First-principles data

DFT (LDA) predicts that the V-Pd compound V2Pd (P4/nmm, No. 129) (pressure: 2 GPa) has a density of states N(E) averaged over approximately EF ± 0.2 eV of 0.846 states/eV per atom. MN15-L gives HfAl2 (Cmmm) a density of states N(E) averaged over approximately EF ± 0.2 eV of 0.288 states/eV per atom. PBEsol+U+SOC gives the Sc-Ir-Ga compound ScIr2Ga2 (I4/mmm, No. 139) (fixed LaIr2Ga2 cell) a density of states N(E) averaged over approximately EF ± 0.2 eV of 0.581 states/eV per atom. DFT-PBEsol predicts that palladium gallium selenide (Pd5GaSe) (P4/mmm, No. 123) has a density of states N(E) averaged over approximately EF ± 0.2 eV of 0.528 states/eV per atom, an isotropic shear modulus μ (Hill approximation) of 47.45 GPa, an E_Hill of 129.8 GPa, an elastic modulus C11 of 207.5 GPa, an elastic modulus C12 of 143.7 GPa and an elastic modulus C13 of 141.8 GPa. HSE06+D3(BJ) predicts that 2H-NbS2 (P63/mmc, No. 194) (biaxially strained by +2.4% in the (0001) plane, cell otherwise fixed) has a density of states N(E) averaged over approximately EF ± 0.2 eV of 0.791 states/eV per atom, an energy relative to the unstrained structure of 17.48 meV atom⁻¹ and an average in-plane normal stress (+ tensile, − compressive) of 5.998 GPa. DFT (LDA) predicts that the Ta-Co-Ni compound Ta2CoNi3 (R-3m, No. 166) has a density of states N(E) averaged over approximately EF ± 0.2 eV of 1.236 states/eV per atom. rev-vdW-DF2 predicts that the Mo-Ru compound MoRu7 (Cmm2, No. 35) has a density of states N(E) averaged over approximately EF ± 0.2 eV of 0.821 states/eV per atom. TM predicts that the Ba-Al-Cd compound BaAl2Cd2 (I4/mmm, No. 139) has a density of states N(E) averaged over approximately EF ± 0.2 eV of 0.429 states/eV per atom. hybrid DFT (HSE06) gives YbRu2Si2 (I4/mmm) a density of states N(E) averaged over approximately EF ± 0.2 eV of 0.244 states/eV per atom. DFT (r2SCAN) gives BaRh2GaAs (I4mm) (+1% biaxial strain in the (100) plane) a density of states N(E) averaged over approximately EF ± 0.2 eV of 0.264 states/eV per atom, an energy relative to the unstrained structure of 1.566 meV atom⁻¹ and an average in-plane normal stress (+ tensile, − compressive) of 1.147 GPa. r²SCAN+SOC gives vanadium rhenium phosphide (VReP2) (P-3m1, No. 164) a density of states N(E) averaged over approximately EF ± 0.2 eV of 0.513 states/eV per atom and an average vF of 4.182 10⁵ m/s. MS-PBEl gives silver tin antimonide (Ag4SnSb) (P4/mmm, No. 123) a density of states N(E) averaged over approximately EF ± 0.2 eV of 0.343 states/eV per atom. DFT (r2SCAN) gives Hf4RuAlC2 (P-6m2) a density of states N(E) averaged over approximately EF ± 0.2 eV of 0.508 states/eV per atom. DFT (r2SCAN) gives the Mo-Ti-Al compound MoTi2Al (Fm-3m, No. 225) a density of states N(E) averaged over approximately EF ± 0.2 eV of 0.663 states/eV per atom and an average vF of 3.275 10⁵ m/s. DFT (r2SCAN) gives tetragonal YC2 (-2% axial strain in the [110] direction) a density of states N(E) averaged over approximately EF ± 0.2 eV of 0.245 states/eV per atom, an average vF of 9.502 10⁵ m/s, an energy relative to the unstrained structure of 3.883 meV atom⁻¹ and an applied uniaxial stress (σ > 0 for tension) of -4.620 GPa. In the lab, Sr2Cr3As2O2 (I4/mmm) shows an ordered moment of 2.19 μB (for Cr, 4 K, neutron powder diffraction). DFT-PBEsol predicts that Sr2Cr3As2O2 (I-4m2, No. 119) has a density of states N(E) averaged over approximately EF ± 0.2 eV of 0.491 states/eV per atom, a spin polarization near the Fermi level of 44.27 % and a highest spin moment of any atom of 2.701 Bohr magnetons.